DFT results

LDA run on tetragonal Ti2Ge (I4/mcm, No. 140) finished: volume = 15 Å³ per atom
PET-OMat-S (machine-learned potential) run on monoclinic Ti3VO8 (Pm, No. 6) finished: bulk modulus = 79 GPa
r²SCAN+rVV10 run on orthorhombic AlB5N3Sb3 (Amm2, No. 38), fixed AlB5N3As3 cell finished: mean distance to the nearest neighbour = 1.638 Å, mean distance from the Sb site to its first shell of neighbours = 1.959 Å
HSE06 run on orthorhombic TaIr2Co (Ama2, No. 40) finished: theoretical band gap = 0.0 eV
mBEEF run on MgHg2ZnTe4 (R3m), R3m order with 30% unlike pairs (remark: doubtful: it includes the strain energy of another functional's geometry) finished: energy relative to the R3m order with 40% unlike pairs = -0.701 meV/atom
HSE06 run on wolframite-type NiMoO4, magnetic ordering: UUD finished: largest spin moment on one atom = 1.685 μB, energy relative to the parallel start = -9.827 meV per Ni atom [experiment: NiMoO4 (C2/m): ordered moment = 1.62 μB (for Ni, 1.5 K, neutron powder diffraction)]
PET-MAD-S 1.6 (machine-learned potential) run on orthorhombic Pb2Zn2S3Te (Amm2, No. 38) (remark: without LO-TO splitting) finished: top optical phonon = 273 cm⁻¹
optB88-vdW run on trigonal MoW2Se3Te3 (P3m1, No. 156), at 3 GPa finished: density of states within about 0.2 eV of the Fermi level = 0.370 states/eV per atom
Stillinger-Weber (force field) run on triclinic Hg2Zn3Se2STe2 (P1, No. 1), P1-type order, 59% pairs of dissimilar atoms finished: shear modulus (Hill average) = 24.96 GPa, Young's modulus (Hill average) = 66.39 GPa, highest zone-centre vibration of the computed cell = 406.7 cm⁻¹, energy relative to the Cm order with 46% unlike pairs = 0.778 meV/atom, Poisson's ratio (Hill average) = 0.330, longitudinal speed of sound in a polycrystal = 3.870 km/s
HSE06 run on monoclinic SrLaAgSe3 (C2/m, No. 12), biaxial ε∥ = +0.75%, (010) plane finished: longest distance from Ag to its first shell of neighbours = 2.784 Å, strain normal to the (010) plane = -0.478 %
HSE06 run on rhombohedral Cd5Hg2Te7 (R3m, No. 160), biaxial ε∥ = +3%, (0001) plane finished: theoretical band gap = 0.6 eV
r²SCAN+D3(BJ) run on NaHSe (Ama2) (remark: doubtful: it relaxed to a cell whose proportions differ from the given one's by over 8%) finished: theoretical band gap = 2.9 eV
r²SCAN+rVV10 run on orthorhombic Mg2Cd3Se4Te (Imm2, No. 44) finished: theoretical band gap = 1.3 eV
TPSS run on SnGeSTe (Pm), +3% uniaxial strain along [010] finished: mean electron mass = 0.24 electron masses
PBEsol run on cubic Ti3PtO (Pm-3m, No. 221) finished: energy of formation = -1.6 eV per atom
r²SCAN run on cubic LiLuNiPb (F-43m, No. 216), under biaxial strain of +1.5% in the (001) plane, other dimensions fixed finished: theoretical smallest direct gap = 0.904 eV